First-principles data

According to PET-OMat-S (machine-learned potential), Tl₂SeCl₄Br₂ (I4/mmm, no. 139) ((001) biaxial strain, ε = -3%) has an average volume per atom of 29.5 Å³/atom.

According to HSE06, KCO₂H (Cmcm, no. 63) ((100) biaxial strain, ε = -1%) has an average volume per atom of 14.1 Å³/atom.

According to SevenNet-l3i5 (machine-learned potential), FeAsP (P2/m, no. 10) has an average volume per atom of 14.0 Å³/atom.

At the BEEF-vdW level, Mg₄PdAg₂ (R3̄m, no. 166) shows an average volume per atom of 20.1 Å³/atom.

At the PET-OMat-S (machine-learned potential) level, Ti₃NbCu₂ (P4/mmm, no. 123) ((100) biaxial strain, ε = +2.4%) shows an average volume per atom of 15.6 Å³/atom.

At the PBEsol level, PbGe₁₀C₃ (Imm2, no. 44) shows an average volume per atom of 19.1 Å³/atom.

According to r2SCAN, V6Ga2C (I4/mmm) (-0.75% biaxial strain in the (100) plane) has an average volume per atom of 12.8 Å³/atom.

According to MACE-MPA-0 (machine-learned potential), Sn₃SiO₈ (I4̄2m, no. 121) has an average volume per atom of 11.0 Å³/atom.

According to WC, YCuO₃ (Pm3̄m, no. 221) has an average volume per atom of 10.5 Å³/atom.

At the r2SCAN level, InGaSe₂ (R3̄m, no. 166) shows an average volume per atom of 23.9 Å³/atom.

At the HSE06 level, MoP (P-6m2) shows an average volume per atom of 14.1 Å³/atom. When MoP (P-6m2) is measured, the volume is 14.35 Å³/atom (diffraction).

At the r2SCAN+D3(BJ) level, Ta₂Te₃ (C2/m, no. 12) shows an average volume per atom of 26.3 Å³/atom. Experiment gives it a volume of 25.83 Å³/atom (diffraction).